Formula & Symmetry & Case & Functional & Remark & Result & measured \\
\hline
AgLiWO$_{4}$ (silver lithium tungsten oxide) & I$\bar{4}$ & at the lattice parameters of NaLiWO$_{4}$ & LDA & - & computed smallest direct gap 3.099 eV & - \\
FeI3 & C2/m & - & rVV10 & - & largest spin moment on one atom 1.038 μB & - \\
Fe-Co-Ni compound FeCoNi$_{2}$ & I4/mmm & -1.2% biaxial strain parallel to (001) & optPBE-vdW & - & computed band gap 0.00 eV & - \\
Nb$_{4}$PbC$_{2}$ (niobium lead carbide) & R$\bar{3}$m & - & r²SCAN & - & density of states within about 0.2 eV of the Fermi level 0.640 states/eV per atom & - \\
Au-Sn-Bi compound AuSnBi & P$\bar{4}$3m & at the lattice parameters of AgSnBi & PBEsol & doubtful & density of states within about 0.4 eV of the Fermi level 0.497 states/eV per atom & - \\
Nb5CrN6 & C2/m & - & HSE06 & not the ground state & formation energy -0.99 eV/atom & - \\
β-InSe & - & under uniaxial strain of +1% in the [0001] direction & GW (G0W0 from HSE06) & - & computed band gap 1.64 eV & unstrained InSe (P63/mmc): band gap = 1.34 eV (single crystal, 17 K, optical absorption edge) \\
SiO2 & P6322 & -1.6% uniaxial strain along [11-20] & HSE06 & doubtful: two programs disagree under PBEsol & lattice constant a 5.059 Å; lattice constant c 8.570 Å & unstrained SiO2 (β-tridymite (intermediate), P6322): a = 5.01 Å \\
BeGeN2 & I-42d & - & HSE06 & - & bulk modulus 213 GPa & - \\
HgAsP & P3m1 & - & PET-OMat-S (machine-learned potential) & doubtful: it relaxed to a cell whose proportions differ from the given one's by over 8% & lowest optical phonon at the zone centre (negative if imaginary) 11.35 cm⁻¹ & - \\
RhCuF$_{6}$ (rhodium copper fluoride) & C2/m & ordered, space group C2/m, 100% unlike pairs & HSE06 & - & computed band gap 2.10 eV & - \\
Ti-Ta-Co-Al compound Ti$_{2}$Ta$_{2}$CoAl$_{7}$ & Imm2 & -1.5% biaxial strain parallel to (001) & PET-OMat-S (machine-learned potential) & - & volume 15.3 Å³/atom & - \\